Experiment gives EuNiIn2 (Cmcm) a volume of 22.41 Å³/atom (diffraction). According to r²SCAN, EuNiIn2 (Cmcm) has a volume of 22.1 Å³/atom.
At the r2SCAN+rVV10 level, AuSe3TlZr (P21/m) shows a volume of 24.9 Å³/atom.
According to r²SCAN, ScPdZn2 (Cmcm) has a volume of 16.6 Å³/atom.
At the r²SCAN level, MgPt2Sr2 (Immm) shows a volume of 24.7 Å³/atom.